First-principles data

| formula | space group | system | method | remark | result | lab value |
|---|---|---|---|---|---|---|
| RbAuCl4 | C2/c | S substituting for Cl (4-fold site), 1 in 24 | M08-SO | - | theoretical widest band gap in the vicinity of the Fermi level 4.998 eV; theoretical HOMO-LUMO gap 4.998 eV; total spin magnetic moment of the cell 1 μ_B; largest atomic spin magnetic moment 0.578 μ_B | undoped RbAuCl4 (layered ABX4 type, monoclinic, C2/c): optical gap 2.37 eV (powder absorption spectroscopy) |
| ilmenite-type ZnSnO3 | - | - | revPBE0 | - | theoretical widest band gap in the vicinity of the Fermi level 4.111 eV; theoretical HOMO-LUMO gap 4.111 eV | optical gap 3.7 eV (at an unstated temperature, by optical absorption) |
| CaGeO3 perovskite | Pnma | - | DSH | - | theoretical widest band gap in the vicinity of the Fermi level 5.242 eV; theoretical HOMO-LUMO gap 5.242 eV | - |
| triclinic Sb2SnSe5 | P1 | neutral Se on the Sb site (SeSb) (site 1 of 2), 32 atoms per supercell | rev-vdW-DF2 | - | theoretical widest band gap in the vicinity of the Fermi level 0.874 eV; theoretical HOMO-LUMO gap 0.000 eV | - |
| trigonal magnesium cadmium zinc oxide MgCdZn6O8 | P3m1 | neutral O monovacancy (VO) (site 4 of 4), 32 atoms per supercell | HSE06 hybrid DFT | - | theoretical widest band gap in the vicinity of the Fermi level 1.953 eV; theoretical HOMO-LUMO gap 1.953 eV | - |
| cubic barium ruthenium indium oxide Ba2RuInO6 | Fm-3m | - | HSE06 hybrid DFT | not the ground state | theoretical widest band gap in the vicinity of the Fermi level 2.388 eV; theoretical HOMO-LUMO gap 2.388 eV; largest atomic spin magnetic moment 1.825 μ_B | - |
| rhombohedral yttrium iron iodide Y7FeI12 | R-3 | - | HSE06 hybrid DFT | - | theoretical widest band gap in the vicinity of the Fermi level 0.380 eV; theoretical HOMO-LUMO gap 0.380 eV; largest atomic spin magnetic moment 1.759 μ_B | - |
| rhombohedral lanthanum bismuth oxide La3BiO6 | R-3 | substitutional Sr impurity at the La site (SrLa), site fraction 1/12 | DD-RSH-CAM | - | theoretical widest band gap in the vicinity of the Fermi level 2.259 eV; theoretical HOMO-LUMO gap 2.159 eV; total spin magnetic moment of the cell 1 μ_B; largest atomic spin magnetic moment 0.163 μ_B | - |
| orthorhombic magnesium tin zinc oxide MgSnZn2O4 | Pmm2 | neutral O monovacancy (VO) (next to 2 Sn and 2 Zn), 32 atoms per supercell | HSE06+D3(BJ) | - | theoretical widest band gap in the vicinity of the Fermi level 0.501 eV; theoretical HOMO-LUMO gap 0.364 eV | - |
| Hf2PtSe4Te2 | - | ultrathin sheet | HSE06 hybrid DFT | - | theoretical widest band gap in the vicinity of the Fermi level 0.795 eV; theoretical HOMO-LUMO gap 0.795 eV | - |
| hexagonal Sr4OCl6 | P6_3mc | - | DD-r²SCANH | - | theoretical widest band gap in the vicinity of the Fermi level 7.918 eV; theoretical HOMO-LUMO gap 7.918 eV | - |
| InGaAs2 | Pmc21 | neutral As-on-Ga antisite, 32-atom cell | HSE06 hybrid DFT | - | theoretical widest band gap in the vicinity of the Fermi level 0.359 eV; theoretical HOMO-LUMO gap 0.359 eV | Ga0.5In0.5As (alloy): band gap 0.8 eV (polycrystal, 100 K, direct, n = 5e16 to 2.5e18 cm-3, photoconductivity) |
| tetragonal Li2CuAsS4 | I-42m | substitutional Sb impurity at the S site (SbS), site fraction 1/20 | vdW-DF2 | - | theoretical widest band gap in the vicinity of the Fermi level 0.378 eV; theoretical HOMO-LUMO gap 0.378 eV | - |
| cubic Hg3Se2Cl2 | I2_13 | substitutional As impurity at the Se site (AsSe), site fraction 1/8 | HSE06 hybrid DFT | doubtful | theoretical widest band gap in the vicinity of the Fermi level 1.161 eV | undoped Hg3Se2Cl2 (I213): band gap 3.2 eV |
| chalcopyrite CuGaTe2 | I-42d | - | DSH | - | theoretical widest band gap in the vicinity of the Fermi level 1.601 eV; theoretical HOMO-LUMO gap 1.601 eV | band gap 1.2 eV (chalcopyrite, 300 K) |
| monoclinic AgNCO | P2_1/m | - | r2SCAN meta-GGA | - | theoretical widest band gap in the vicinity of the Fermi level 3.368 eV; theoretical HOMO-LUMO gap 3.368 eV | - |
| orthorhombic ordered CdS0.125Te0.875 | Amm2 | neutral S on the Te site (STe) (site 2 of 4), 32 atoms per supercell | mTASK | - | theoretical widest band gap in the vicinity of the Fermi level 1.746 eV; theoretical HOMO-LUMO gap 1.746 eV | - |
| rhombohedral magnesium zirconium tin oxide Mg2ZrSnO6 | R3 | neutral Mg monovacancy (VMg) (site 2 of 2), 40 atoms per supercell | LAK | - | theoretical widest band gap in the vicinity of the Fermi level 4.577 eV; theoretical HOMO-LUMO gap 0.233 eV | - |
| orthorhombic strontium bismuth sulfide SrBi2S4 | Cmcm | substitutional As impurity at the S site (AsS) (next to 4 Bi), site fraction 1/16 | DD-RSH-CAM | doubtful: the cell's symmetry or starting geometry may have kept it from a lower structure | theoretical widest band gap in the vicinity of the Fermi level 0.707 eV; theoretical HOMO-LUMO gap 0.707 eV | - |
| paraelectric SbSI | - | - | HSE06+D3(BJ) | - | theoretical widest band gap in the vicinity of the Fermi level 2.224 eV; theoretical HOMO-LUMO gap 2.224 eV | band gap 1.9 eV (powder, room-temperature diffuse reflectance) |
| In3Ga5As8 | Pm | - | r²SCANh | - | theoretical widest band gap in the vicinity of the Fermi level 0.837 eV; theoretical HOMO-LUMO gap 0.837 eV | - |
| K2NiF4-type Ca2SiO4 | I4/mmm | - | PBE0 | - | theoretical widest band gap in the vicinity of the Fermi level 6.881 eV; theoretical HOMO-LUMO gap 6.881 eV | - |
| tetragonal Rb2PdI2Br4 | I4/mmm | substitutional Cl impurity at the Br site (ClBr), site fraction 1/16 | RS-DDH | - | theoretical widest band gap in the vicinity of the Fermi level 1.306 eV; theoretical HOMO-LUMO gap 1.306 eV | - |
| monoclinic Ga6AlP5As2 | Cm | neutral As monovacancy (VAs) (site 1 of 2), 42 atoms per supercell | DFT-LDA | - | theoretical widest band gap in the vicinity of the Fermi level 0.895 eV; theoretical HOMO-LUMO gap 0.000 eV | - |